First-principles data

When NiSnZr half-Heusler is calculated with DFT (LDA) (remark: without LO-TO splitting), the highest Γ-point phonon frequency is 233 cm-1.
When a nanosheet of GaTe (gallium telluride) (strained +2.4% along both in-plane axes) is calculated with DFT (LDA) (remark: without LO-TO splitting), the highest Γ-point phonon frequency is 285 cm-1.
When Ba$_{3}$TiSn$_{2}$O$_{9}$ (barium titanium tin oxide) in P$\bar{3}$m1, no. 164 is calculated with SevenNet-l3i5 (machine-learned potential) (remark: without LO-TO splitting), the highest Γ-point phonon frequency is 705 cm-1.
When PdFe in Pm-3m is calculated with DFT (LDA) (remark: not the ground state; without LO-TO splitting), the highest Γ-point phonon frequency is 183 cm-1.
We ran DFT-PBEsol on AgCuPdAl in F-43m (remark: without LO-TO splitting) and found that its highest Γ-point phonon frequency is 258 cm-1.
In the lab, unstrained HfS2 (P-3m1) shows a highest zone-centre phonon of 336 cm⁻¹ (single crystal, Raman scattering). When CdI2-type HfS$_{2}$ (shear strain of +3.38% between the [1$\bar{1}$00] and [11$\bar{2}$0] directions) is calculated with DFT (LDA) (remark: without LO-TO splitting), the highest Γ-point phonon frequency is 336 cm-1.
When ordered W$_{0.5}$Mo$_{0.5}$S$_{1.5}$Te$_{0.5}$ in P3m1, no. 156 is calculated with PBE+D3(BJ) (remark: without LO-TO splitting), the highest Γ-point phonon frequency is 451 cm-1.
We ran Tersoff (force field) on ordered Ge$_{0.75}$Si$_{0.25}$ in R$\bar{3}$m, no. 166 ((0001) in-plane biaxial strain of +1%) (remark: without LO-TO splitting) and found that its highest Γ-point phonon frequency is 494 cm-1.
When YIn7N8 in P4/mmm is calculated with PET-OMat-S (machine-learned potential) (remark: without LO-TO splitting), the highest Γ-point phonon frequency is 522 cm-1.
We ran MACE-MPA-0 (machine-learned potential) on In2GeSiO7 in Cm (-0.75% biaxial strain in the (100) plane) (remark: without LO-TO splitting) and found that its highest Γ-point phonon frequency is 1011 cm-1.
When a nanosheet of MoSeTe (strained +1.5% along both in-plane axes) is calculated with PET-MAD-S 1.6 (machine-learned potential) (remark: without LO-TO splitting), the highest Γ-point phonon frequency is 310 cm-1.
When alpha-OSn in P4/nmm, no. 129 ((001) in-plane biaxial strain of +1.5%) is calculated with DFT (LDA) (remark: without LO-TO splitting), the highest Γ-point phonon frequency is 447 cm-1.
We ran MACE-MPA-0 (machine-learned potential) on InAlPAs in R3m (+6.75% shear strain between [1-100] and [0001]) (remark: without LO-TO splitting) and found that its highest Γ-point phonon frequency is 369 cm-1.
Measurements on unstrained CSi (3-layer polytype, F-43m) find a highest zone-centre phonon of 795 cm⁻¹ (Raman). We ran DFT-PBE on 4H-CSi ((0001) in-plane biaxial strain of -2.4%) (remark: without LO-TO splitting) and found that its highest Γ-point phonon frequency is 920 cm-1.
When the Na-Tl compound NaTl$_{3}$ in Pm$\bar{3}$m, no. 221 is calculated with DFT-PBEsol (remark: without LO-TO splitting), the highest Γ-point phonon frequency is 142 cm-1.
As measured, GaSb (F-43m) has a highest zone-centre phonon of 226 cm⁻¹ (by Raman scattering, on a bulk sample). We ran CHGNet 0.3.0 (machine-learned potential) on GaSb (gallium antimonide) in P4/mmm, no. 123 (fixed AlSb cell) (remark: without LO-TO splitting) and found that its highest Γ-point phonon frequency is 52 cm-1.
We ran DFT-PBE on MgSnN$_{2}$ (magnesium tin nitride) in P3m1, no. 156 (remark: without LO-TO splitting) and found that its highest Γ-point phonon frequency is 639 cm-1.
We ran DFT-PBE on ordered Ge$_{0.125}$Si$_{0.875}$ in P$\bar{4}$3m, no. 215 (-1% axial strain in the [111] direction) (remark: without LO-TO splitting) and found that its highest Γ-point phonon frequency is 497 cm-1.
We ran MACE-MPA-0 (machine-learned potential) on ordered In$_{0.4}$Al$_{0.6}$P$_{0.2}$As$_{0.8}$ in Cm, no. 8 (remark: without LO-TO splitting) and found that its highest Γ-point phonon frequency is 404 cm-1.
We ran DFT-PBEsol on K$_{2}$ScCuI$_{6}$ (potassium scandium copper iodide) in Fm$\bar{3}$m, no. 225 (remark: without LO-TO splitting) and found that its highest Γ-point phonon frequency is 194 cm-1.
When ordered Sn$_{0.5}$Si$_{0.5}$O$_{2}$ in Pc, no. 7 is calculated with TPSS (remark: without LO-TO splitting), the highest Γ-point phonon frequency is 1071 cm-1.
When wurtzite CdSe in P6$_{3}$mc, no. 186 is calculated with DFT (LDA) (remark: without LO-TO splitting), the highest Γ-point phonon frequency is 193 cm-1.
We ran PBE+D3(BJ) on CdZnSeTe in Pmm2 (remark: without LO-TO splitting) and found that its highest Γ-point phonon frequency is 186 cm-1.
When the Li-La-Bi compound Li$_{3}$LaBi$_{2}$ in P$\bar{3}$m1, no. 164 is calculated with PET-OMat-S (machine-learned potential) (remark: without LO-TO splitting), the highest Γ-point phonon frequency is 338 cm-1.
We ran DFT-PBE on a nanosheet of NbS$_{2}$ (niobium sulfide) (remark: without LO-TO splitting) and found that its highest Γ-point phonon frequency is 376 cm-1.
We ran DFT (LDA) on FPW in P$\bar{6}$m2, no. 187 (remark: without LO-TO splitting) and found that its highest Γ-point phonon frequency is 394 cm-1.
We ran LDA+U on Rb2AuCuO4 in Amm2 (remark: without LO-TO splitting) and found that its highest Γ-point phonon frequency is 649 cm-1.
As measured, AlN (F-43m) has a highest zone-centre phonon of 646 cm⁻¹ (film, infrared spectroscopic ellipsometry). We ran DFT-PBE on wurtzite AlN in P6$_{3}$mc, no. 186 (ε = +1.6% along [0001], all other strain components zero) (remark: without LO-TO splitting) and found that its highest Γ-point phonon frequency is 689 cm-1.
When MgHgS2 in R3m (+3% biaxial strain in the (0001) plane, other dimensions held) is calculated with DFT (r2SCAN) (remark: without LO-TO splitting), the highest Γ-point phonon frequency is 309 cm-1.
When unstrained ThTi2O6 (brannerite (monoclinic), C2/m) is measured, the highest zone-centre phonon is 765 cm⁻¹ (ceramic, Raman spectroscopy). When ThTi2O6 in C2/c (+1% uniaxial strain along [010]) is calculated with DFT-PBEsol (remark: without LO-TO splitting), the highest Γ-point phonon frequency is 720 cm-1.
When elpasolite BiCs$_{2}$F$_{6}$Na is calculated with PBE+U (remark: without LO-TO splitting), the highest Γ-point phonon frequency is 452 cm-1.
We ran DFT-PBEsol on a nanosheet of ordered Ge$_{0.5}$Sn$_{0.5}$SSe (strained -1.2% along both in-plane axes) (remark: without LO-TO splitting) and found that its highest Γ-point phonon frequency is 354 cm-1.